According to DFT (r2SCAN), SnTc3 (Pmmn, No. 59) has an average volume per atom of 15.6 Å³/atom.
At the r2SCAN+rVV10 level, MnRu2Se5 (C2/m) shows an average volume per atom of 20.0 Å³/atom.
At the DFT (r2SCAN) level, ScZn3N3 (Pnma, No. 62) shows an average volume per atom of 11.7 Å³/atom.
At the SCAN level, K4CaRhNb4O15 (P4/m) shows an average volume per atom of 12.5 Å³/atom.
At the r2SCAN+rVV10 level, MoPNSe3 (C2/m) shows an average volume per atom of 20.2 Å³/atom.
At the DFT (r2SCAN) level, WAlO4 (Cmmm, No. 65) (no spin) shows an average volume per atom of 9.9 Å³/atom. In the lab, WAlO4 (C2/m) shows a volume of 9.78 Å³/atom (diffraction).
At the DFT (r2SCAN) level, WTiMgO6 (P3, No. 143) shows an average volume per atom of 10.5 Å³/atom.
According to DFT (r2SCAN), Hf3O4 (Cmc2_1, No. 36) has an average volume per atom of 13.8 Å³/atom.
According to DFT (r2SCAN), Sn5CoNa2 (C2, No. 5) has an average volume per atom of 26.0 Å³/atom.
At the DFT (r2SCAN) level, W2NaKO6 (P4/mmm, No. 123) shows an average volume per atom of 11.9 Å³/atom.
At the r2SCAN+rVV10 level, GeSb2Se6 (P-1) shows an average volume per atom of 27.1 Å³/atom.
At the r2SCAN+rVV10 level, LaTeO6S (P-42_1m, No. 113) shows an average volume per atom of 15.3 Å³/atom.
According to DFT (r2SCAN), MoNb4N3 (I4mm, No. 107) has an average volume per atom of 12.4 Å³/atom.
At the DFT (r2SCAN) level, NbCoN2 (P6_3mc, No. 186) shows an average volume per atom of 10.8 Å³/atom.
According to DFT (r2SCAN), BeFeSi (I4mm, No. 107) has an average volume per atom of 9.5 Å³/atom.
At the r2SCAN+rVV10 level, B2TeS2 (P2/m, No. 10) shows an average volume per atom of 17.9 Å³/atom.
At the DFT (r2SCAN) level, Sc5Ge2 (Ibam, No. 72) shows an average volume per atom of 20.8 Å³/atom.
According to DFT (r2SCAN), SrCuScF6 (P-1) has an average volume per atom of 13.3 Å³/atom.
At the r2SCAN+rVV10 level, Mo2LiAsS3 (Pm, No. 6) shows an average volume per atom of 18.8 Å³/atom.
At the DFT (r2SCAN) level, zinc-blende FeAs (F-43m, No. 216) shows an average volume per atom of 21.1 Å³/atom. Experimentally, FeAs (Pnma) has a volume of 13.82 Å³/atom (diffraction).
According to DFT (r2SCAN), SrZrO3 (R-3) has an average volume per atom of 15.0 Å³/atom. In experiments on SrZrO3 (Pnma), the volume is 13.79 Å³/atom (diffraction).
At the r2SCAN+rVV10 level, HfGeF8 (Pmma, No. 51) shows an average volume per atom of 11.7 Å³/atom.
According to DFT (r2SCAN), La2Re2O7 (Fd-3m) has an average volume per atom of 13.5 Å³/atom.
At the DFT (r2SCAN) level, TiHfScMgO6 (R3, No. 146) shows an average volume per atom of 11.3 Å³/atom.
According to r2SCAN+rVV10, InSbO3 (R-3, No. 148) has an average volume per atom of 16.6 Å³/atom.
At the DFT (r2SCAN) level, VCoY2N4 (P-1, No. 2) shows an average volume per atom of 11.8 Å³/atom.
According to DFT (r2SCAN), RuK3O3 (P4_2/mnm, No. 136) has an average volume per atom of 18.3 Å³/atom.
At the r2SCAN+U level, FeZnO2 (Amm2, No. 38) shows an average volume per atom of 11.6 Å³/atom.
According to DFT (r2SCAN), TiNiSn (P63mc) has an average volume per atom of 17.0 Å³/atom. In the lab, TiNiSn (F-43m) shows a volume of 17.44 Å³/atom (diffraction).
At the DFT (r2SCAN) level, TiV4W3 (P-4m2) shows an average volume per atom of 14.7 Å³/atom.
At the r2SCAN+rVV10 level, RhYSe3 (P-1, No. 2) (no spin) shows an average volume per atom of 24.2 Å³/atom.
According to DFT (r2SCAN), BeOsKH7 (P1, No. 1) has an average volume per atom of 11.1 Å³/atom.